Simulation summary

Q: What does WC give for IrPt7 [#65] (-1.5% (001) biaxial strain)?
A: The calculated band gap is 0.0 eV.

Task: estimate the HSE06 hybrid DFT result for Pb2HfTiO6 [#99].
Answer: calculated band gap 3.7 eV

Q: What does r2SCAN meta-GGA give for zinc-blende CdSe [F-43m]?
A: The calculated smallest direct gap is 1.024 eV.
In the lab, CdSe (F-43m) shows a band gap of 1.7 eV (zincblende, 300 K).

Q: What does BLYP give for GaB3N3Sb [Cm] (remark: doubtful: it includes the strain energy of another functional's geometry)?
A: The formation energy is -0.2 eV/atom.

Q: What does r2SCAN+D3(BJ) give for Ta2WMoS8 [#8] (+2.4% (001) biaxial strain)?
A: The volume is 19 Å³/atom.

Task: estimate the rev-vdW-DF2 result for Cr2PBr2I [Pmm2] (no spin).
Answer: lattice constant a 3.541 Å, lattice constant b 4.831 Å, lattice constant c 7.473 Å, density 5.478 g/cm³ and mean distance to the nearest neighbour 2.453 Å

Task: estimate the HSEsol result for a sheet of PbSe.
Answer: calculated smallest direct gap 1.768 eV

Q: What does optB86b-vdW give for WC-type MoN [#187]?
A: The density of states within about 0.2 eV of the Fermi level is 0.544 states/eV per atom and the mean Fermi velocity is 6.283 10⁵ m/s.

Q: What does PBE+SOC give for rocksalt RbBr (at 1 GPa)?
A: The electron effective mass is 0.37 m_e.

Task: estimate the DFT (PBE) result for PdNiSi4 [#166].
Answer: formation energy -0.2 eV/atom

Q: What does r2SCAN+rVV10 give for MnNi2Zn [#47]?
A: The density of states within about 0.2 eV of the Fermi level is 0.358 states/eV per atom, the mean Fermi velocity is 5.784 10⁵ m/s, the spin polarisation near the Fermi level is -0.72 % and the largest spin moment on one atom is 3.727 μB.

Q: What does DFT (PBE) give for WVSi2 [#25] (+3.6% biaxial (010) strain at constant perpendicular cell length)?
A: The density of states within about 0.2 eV of the Fermi level is 0.664 states/eV per atom, the mean Fermi velocity is 3.245 10⁵ m/s, the energy relative to the unstrained cell is 37.37 meV/atom and the mean in-plane stress, positive in tension is 10.98 GPa.

Task: estimate the DFT (PBEsol) result for Ta3Li [#223].
Answer: volume 17 Å³/atom

Q: What does DFT (PBEsol) give for NiCu2Zn [#123] (+1.6% (001) biaxial strain)?
A: The volume is 12 Å³/atom.
In experiments on unstrained NiCu2Zn (P4/mmm), the volume is 12.01 Å³/atom (diffraction).

Q: What does PBE+U give for EuCoGe2 [#71]?
A: The formation energy is -0.4 eV/atom.

Q: What does DFT-LDA give for Al3As2Sb [#44] (uniaxial strain ∥ [100]: +0.8%) (remark: without LO-TO splitting)?
A: The highest zone-center phonon is 358 cm-1.

Task: estimate the DFT (PBEsol) result for InCuO [Aem2] (remark: doubtful: it includes the strain energy of another functional's geometry).
Answer: formation energy -0.4 eV/atom

Task: estimate the DFT (PBEsol) result for Zn3InAlO6 [#160] (at 10 GPa).
Answer: volume 11 Å³/atom

Task: estimate the PET-OMat-S (machine-learned potential) result for rocksalt NbC [#225] (+0.75% (001) biaxial strain).
Answer: volume 12 Å³/atom
As measured, unstrained NbC (Fm-3m) has a volume of 11.16 Å³/atom (diffraction).

Task: estimate the DFT-LDA result for TaMoN2 [#123] (remark: without LO-TO splitting).
Answer: highest zone-center phonon 490 cm-1

Q: What does BLYP give for Nb2ZrRe [P2/m]?
A: The density of states within about 0.2 eV of the Fermi level is 0.956 states/eV per atom and the mean Fermi velocity is 4.529 10⁵ m/s.

Q: What does SevenNet-l3i5 (machine-learned potential) give for Pd4GeSi [#26] (remark: without LO-TO splitting)?
A: The highest zone-center phonon is 390 cm-1.

Q: What does PBE+U give for CaGd3Pt2Si6 [P6/mmm]?
A: The formation energy is 0.0 eV/atom.

Task: estimate the GW (G0W0 from PBE) result for Y2O3 [#191] (relaxed from P-62m).
Answer: calculated smallest direct gap 3.889 eV
Experiment gives Y2O3 (cubic, Ia-3) a band gap of 5.6 eV.